Calculated properties

Within vdW-DF3-opt1, zincblende zinc sulfide (F-43m, No. 216) (-2% axial strain in the [001] direction) is found to have a V/N of 19.2 Å^3/atom. Measurements on unstrained ZnS (F-43m) find a volume of 19.84 Å³/atom (diffraction).

Li2ZnGeS4 (I-42m, No. 121) was studied in r2SCANh, where its V/N equals 19.6 Å^3/atom. In experiments on Li2ZnGeS4 (Pc), the volume is 19.84 Å³/atom (296 K, diffraction).